Calculated properties

crystal, symmetry, system, theory, remark, result, experimental value
BaSeO4, F-43m, -, r2SCAN, -, computed band gap 4.06 eV, -
nickel, Fm-3m, -, LDA, -, magnetic moment 0.60 μB per atom, saturation moment per atom 0.606 μB (extrapolated to 0 K)
barium silicide, P6/mmm, -, AM05, -, density of states within about 0.2 eV of the Fermi level 0.587 states/eV per atom, -
carborundum, P63/mmc, under an applied pressure of 8 GPa, vdW-DF2, -, computed band gap 0.30 eV, "SiC (α (hexagonal), P63mc) at ambient pressure: band gap 3.0 eV"
ordered Zr0.5Ti0.5O2, P21/m, under biaxial strain of -0.75% in the (100) plane, PBE, -, lattice constant a 5.378 Å; lattice constant b 3.434 Å; lattice constant c 7.358 Å; density 5.082 g/cm³; mean distance to the nearest neighbour 1.971 Å; shortest distance from O to its first shell of neighbours 1.929 Å, "unstrained Zr0.5Ti0.5O2 (orthorhombic, Pbcn): density 5.15 g/cm³ (theoretical density from unit cell)"
Ge1 O7 Sc2 Si1, Cm, "(001) plane strained biaxially by +1.6%, remaining dimensions unchanged", rigid-ion Morse (force field), -, "energy relative to the unstrained cell 6.500 meV/atom; mean in-plane stress, positive in tension 5.146 GPa", -
face-centered cubic rhenium, -, -, rSCAN, -, elastic constant C44 219.9 GPa; Poisson's ratio (Hill average) 0.297; longitudinal speed of sound in a polycrystal 5.530 km/s; transverse speed of sound in a polycrystal 2.970 km/s; elastic Debye temperature 402.8 K, "Re (P63/mmc): Poisson's ratio 0.293, Debye temperature 415 K (calorimetric, low-temperature specific heat); Re (hcp, P63/mmc): longitudinal speed of sound 5360 m/s (293 K), transverse speed of sound 2930 m/s"
cubic perovskite SrNbO3, Pm-3m, -, LDA, -, bulk modulus 204 GPa, -
ordered MnS0.5Te0.5, P3m1, -, PET-OMat-S (machine-learned potential), not the ground state, shear modulus (Hill average) 9.80 GPa; Young's modulus (Hill average) 26.77 GPa; elastic constant C11 46.45 GPa; elastic constant C12 24.80 GPa; elastic constant C13 22.76 GPa; elastic constant C33 67.18 GPa, -
ordered PbS0.5Se0.25Te0.25, P2/m, under biaxial strain of -1% in the (001) plane, PBE, -, "energy relative to the unstrained cell 1.415 meV/atom; mean in-plane stress, positive in tension -0.732 GPa", -
AlGa2P3, P3m1, -, PBEsol, -, elastic constant C33 171.4 GPa; elastic constant C44 44.40 GPa; Poisson's ratio (Hill average) 0.253; Vickers hardness (empirical estimate) 7.604 GPa; longitudinal speed of sound in a polycrystal 6.555 km/s; transverse speed of sound in a polycrystal 3.767 km/s, -
Ta3NbO10, Amm2, +0.5% uniaxial strain along [100], PBEsol, -, longest distance from Nb to its first shell of neighbours 1.992 Å; mean transverse strain -0.043 %, -